Simulation summary

## calcite-type VBO3 (R-3c)
HSE06 results
net magnetic moment μ: 0.40 μ_B/atom
experiment: net moment 0.362 μB/atom (from static magnetisation)

## Sr2Co2O5 (Ima2)
revPBE results
net magnetic moment μ: 0.11 μ_B/atom